r2SCAN meta-GGA predicts that Ca2ScN3 (Immm) has a mass per unit volume of 3.374 g/cm^3, a mean nearest-neighbour distance of 2.317 Å, a lattice parameter a of 3.345 Å, a b lattice parameter of 4.793 Å, a lattice parameter c of 10.26 Å and an average nearest-neighbor distance at the 6-coordinate N site of 2.399 Å. r2SCAN meta-GGA predicts that TaAl3 (Pm-3m) has a mass per unit volume of 6.943 g/cm^3, a mean nearest-neighbour distance of 2.808 Å, a lattice parameter a of 3.971 Å and an average nearest-neighbor distance at the 12-coordinate Al site of 2.808 Å. When TaAl3 (I4/mmm) is measured, the density is 7.02 g/cm³ (given as specific gravity). r2SCAN meta-GGA predicts that FeTaF6 (Fm-3m) (+2% axial strain in the [001] direction) has a mass per unit volume of 4.426 g/cm^3, a mean nearest-neighbour distance of 1.970 Å, a shortest Ta–X distance (X in the first shell) of 1.951 Å, a longest Ta bond length in the first coordination shell of 1.965 Å and an avg. transverse strain ε_T of -0.162 %. GGA-PBEsol gives PdPt2Te6 (R-3) a mass per unit volume of 9.644 g/cm^3, a mean nearest-neighbour distance of 2.692 Å, a lattice parameter a of 6.999 Å, a lattice parameter c of 15.37 Å, a mean Pd–neighbor distance (6 nearest neighbors) of 2.701 Å and a mean Pt–neighbor distance (6 nearest neighbors) of 2.694 Å. r2SCAN meta-GGA predicts that Cd5Se4Te (R-3m) has a mass per unit volume of 6.967 g/cm^3, a mean nearest-neighbour distance of 2.861 Å, a lattice parameter a of 4.066 Å, a lattice parameter c of 50.22 Å and an average nearest-neighbor distance at the 6-coordinate Cd site of 2.885 Å. r2SCAN meta-GGA predicts that InGeSb (P6_3mc) has a mass per unit volume of 6.439 g/cm^3, a mean nearest-neighbour distance of 2.860 Å, a lattice parameter a of 4.100 Å, a lattice parameter c of 10.95 Å and an average nearest-neighbor distance at the 6-coordinate Ge site of 2.899 Å. r2SCAN meta-GGA predicts that TiMo5Sb2 (P-4m2) has a mass per unit volume of 9.714 g/cm^3, a mean nearest-neighbour distance of 2.606 Å, a lattice parameter a of 5.111 Å, a lattice parameter c of 5.047 Å and an average nearest-neighbor distance at the 14-coordinate Mo site of 2.957 Å. r2SCAN meta-GGA predicts that TaMo3 (Cmcm) has a mass per unit volume of 12.06 g/cm^3, a mean nearest-neighbour distance of 2.749 Å, a lattice parameter a of 6.371 Å, a b lattice parameter of 9.000 Å, a lattice parameter c of 4.502 Å and an average nearest-neighbor distance at the 8-coordinate Mo site of 2.755 Å. HSE06 hybrid DFT gives MgAs4 (P21/c) a mass per unit volume of 4.600 g/cm^3, a mean nearest-neighbour distance of 2.477 Å, a lattice parameter a of 5.378 Å, a b lattice parameter of 5.465 Å, a lattice parameter c of 8.045 Å and a conventional unit-cell parameter β of 98.36 degrees. As measured, MgAs4 (P41212) has a density of 4.62 g/cm³. r2SCAN+D3(BJ) gives CuH2N (P-42_1m) a mass per unit volume of 4.439 g/cm^3, a mean nearest-neighbour distance of 1.317 Å, a lattice parameter a of 3.497 Å and an average nearest-neighbor distance at the 8-coordinate Cu site of 2.290 Å. GGA-PBEsol predicts that KF2 (R-3m) has a mass per unit volume of 2.050 g/cm^3, a mean nearest-neighbour distance of 2.090 Å, a lattice parameter a of 4.304 Å, a lattice parameter c of 23.36 Å and an average nearest-neighbor distance at the 5-coordinate K site of 2.633 Å. GGA-PBEsol gives NaVTe3 (C2221) a mass per unit volume of 5.483 g/cm^3, a mean nearest-neighbour distance of 2.716 Å, a lattice parameter a of 7.227 Å, a b lattice parameter of 12.89 Å, a lattice parameter c of 5.938 Å and an average nearest-neighbor distance at the 12-coordinate Na site of 3.651 Å. r2SCAN meta-GGA gives AgMn2AlO4 (I-42m) (remark: not the ground state) a mass per unit volume of 4.971 g/cm^3, a mean nearest-neighbour distance of 1.913 Å, a lattice parameter a of 4.941 Å, a lattice parameter c of 8.448 Å and a mean Mn–neighbor distance (4 nearest neighbors) of 2.063 Å. r2SCAN meta-GGA predicts that Hf2TiTe3H6 (Cm) has a mass per unit volume of 8.222 g/cm^3, a mean nearest-neighbour distance of 2.188 Å, a lattice parameter a of 6.095 Å, a b lattice parameter of 10.62 Å, a lattice parameter c of 5.359 Å and a conventional unit-cell parameter β of 112.5 degrees. r2SCAN meta-GGA predicts that Na5Ge2 (R-3m) has a mass per unit volume of 2.657 g/cm^3, a mean nearest-neighbour distance of 2.899 Å, a lattice parameter a of 5.186 Å, a lattice parameter c of 20.94 Å and an average nearest-neighbor distance at the 14-coordinate Ge site of 3.309 Å. r2SCAN meta-GGA predicts that Lu8Si5C (I-4) has a mass per unit volume of 8.716 g/cm^3, a mean nearest-neighbour distance of 2.649 Å, a lattice parameter a of 8.296 Å, a lattice parameter c of 8.595 Å and an average distance from the Lu site to its first coordination shell of 3.024 Å. GGA-PBEsol predicts that In4TeS3 (Pm) has a mass per unit volume of 5.611 g/cm^3, a mean nearest-neighbour distance of 2.573 Å, a lattice parameter a of 4.565 Å, a b lattice parameter of 4.061 Å, a lattice parameter c of 10.90 Å and a conventional unit-cell parameter β of 90.85 degrees. r2SCAN meta-GGA predicts that WPt3Zn2 (P4/mmm) has a mass per unit volume of 17.09 g/cm^3, a mean nearest-neighbour distance of 2.705 Å, a lattice parameter a of 2.789 Å, a lattice parameter c of 11.24 Å and an average nearest-neighbor distance at the 12-coordinate W site of 2.769 Å. r2SCAN meta-GGA predicts that Li2CdF6 (Fm-3m) has a mass per unit volume of 3.398 g/cm^3, a mean nearest-neighbour distance of 2.180 Å, a lattice parameter a of 7.773 Å and an average nearest-neighbor distance at the 12-coordinate Li site of 2.749 Å. r2SCAN meta-GGA gives CaAg2Ga3 (P6/mmm) a mass per unit volume of 6.721 g/cm^3, a mean nearest-neighbour distance of 2.791 Å, a lattice parameter a of 5.480 Å, a lattice parameter c of 4.417 Å and an average nearest-neighbor distance at the 6-coordinate Ag site of 2.717 Å. HSE06 hybrid DFT predicts that RbCaSbBr6 (P312) has a mass per unit volume of 3.312 g/cm^3, a mean nearest-neighbour distance of 2.904 Å, a lattice parameter a of 7.433 Å, a lattice parameter c of 7.616 Å and an average nearest-neighbor distance at the 2-coordinate Br site of 2.861 Å. r2SCAN meta-GGA gives Cd2Pb2ZnSe5 (R3m) a mass per unit volume of 5.899 g/cm^3, a mean nearest-neighbour distance of 2.670 Å, a lattice parameter a of 4.259 Å, a lattice parameter c of 59.11 Å and an average nearest-neighbor distance at the 4-coordinate Pb site of 2.951 Å. HSE06 hybrid DFT predicts that SrCa2Te2Se (C2/m) has a mass per unit volume of 4.352 g/cm^3, a mean nearest-neighbour distance of 3.113 Å, a lattice parameter a of 23.29 Å, a b lattice parameter of 4.482 Å, a lattice parameter c of 7.784 Å and a conventional unit-cell parameter β of 109.5 degrees. r2SCAN meta-GGA predicts that CVMo (P2/m) has a mass per unit volume of 7.553 g/cm^3, a mean nearest-neighbour distance of 2.055 Å, a mean V–neighbor distance (3 nearest neighbors) of 2.049 Å and a mean Mo–neighbor distance (3 nearest neighbors) of 2.081 Å. r2SCAN meta-GGA predicts that WNiCuAl (F-43m) has a mass per unit volume of 10.67 g/cm^3, a mean nearest-neighbour distance of 2.563 Å, a lattice parameter a of 5.919 Å and an average nearest-neighbor distance at the 8-coordinate W site of 2.563 Å. GGA-PBEsol gives Cd2Cu2SiGe (P-6m2) a mass per unit volume of 7.451 g/cm^3, a mean nearest-neighbour distance of 2.551 Å, a lattice parameter a of 4.115 Å and an average nearest-neighbor distance at the 12-coordinate Cd site of 2.933 Å. HSE06 hybrid DFT gives LaCuOS (P4/nmm) a mass per unit volume of 6.121 g/cm^3, a mean nearest-neighbour distance of 2.388 Å, a lattice parameter a of 3.984 Å, a lattice parameter c of 8.562 Å and an average nearest-neighbor distance at the 4-coordinate S site of 2.424 Å. Experimentally, it has a density of 6.14 g/cm³ (measured density) and a = 3.999, c = 8.522 Å (polycrystal, X-ray diffraction). r2SCAN meta-GGA gives Zr3TiS8 (R-3m) a mass per unit volume of 3.500 g/cm^3, a mean nearest-neighbour distance of 2.501 Å, a lattice parameter a of 7.382 Å, a lattice parameter c of 17.43 Å, a mean Ti–neighbor distance (6 nearest neighbors) of 2.455 Å and a mean Zr–neighbor distance (6 nearest neighbors) of 2.564 Å. r2SCAN meta-GGA gives Sr2SnSe3 (P-3m1) a mass per unit volume of 4.894 g/cm^3, a mean nearest-neighbour distance of 3.100 Å, a lattice parameter a of 4.394 Å, a lattice parameter c of 10.77 Å and an average nearest-neighbor distance at the 6-coordinate Sn site of 3.076 Å. r2SCAN meta-GGA predicts that PdInAu2Sn2 (R3m) has a mass per unit volume of 10.47 g/cm^3, a mean nearest-neighbour distance of 2.731 Å, a lattice parameter a of 4.508 Å, a lattice parameter c of 23.05 Å and an average nearest-neighbor distance at the 10-coordinate Pd site of 3.006 Å. r2SCAN meta-GGA predicts that Ga2AlSb3 (P31m) has a mass per unit volume of 5.067 g/cm^3, a mean nearest-neighbour distance of 2.656 Å, a lattice parameter a of 7.504 Å, a lattice parameter c of 7.146 Å and an average nearest-neighbor distance at the 4-coordinate Sb site of 2.662 Å. r2SCAN meta-GGA predicts that TaNbMo2 (Pm) has a mass per unit volume of 11.59 g/cm^3, a mean nearest-neighbour distance of 2.742 Å, a lattice parameter a of 2.844 Å, a b lattice parameter of 4.520 Å, a lattice parameter c of 5.283 Å and a conventional unit-cell parameter β of 100.9 degrees.